DFT (r2SCAN) gives TiNbGe2As2 (space group P4mm) a calculated Eg of 0.00 eV.

hybrid DFT (HSE06) gives MgCd3SeSTe2 (space group Pm) a formation energy from the elements of -0.80 eV/atom.

DFT (r2SCAN) gives In3AlP3Sb (space group R3m) (+1.12% shear, axes [0001] and [11-20]) (remark: without LO-TO splitting) a top zone-centre optical mode of 351 cm⁻¹.

DFT (PBEsol) predicts that AuCrSe2 (space group R3m) (remark: without LO-TO splitting) has a top zone-centre optical mode of 275 cm⁻¹.

r²SCAN-L gives Al5P2As3 (space group I-4m2) an atomic volume of 21.8 Å3/atom.

DFT (PBEsol) gives wurtzite gallium(III) nitride (space group P63mc) (+2% (11-20) biaxial strain) an atomic volume of 11.7 Å3/atom. In experiments on unstrained GaN (P63mc), the volume is 11.52 Å³/atom (diffraction).

DD-r²SCANH gives MgLa2HfO6 (space group R-3) (fixed MgLa2GeO6 cell) a calculated smallest valence-to-conduction band gap at the same k-point of 7.319 eV.

PBEsol+D3(BJ) predicts that RbCs2OCl (space group P4/mbm) has an atomic volume of 31.5 Å3/atom.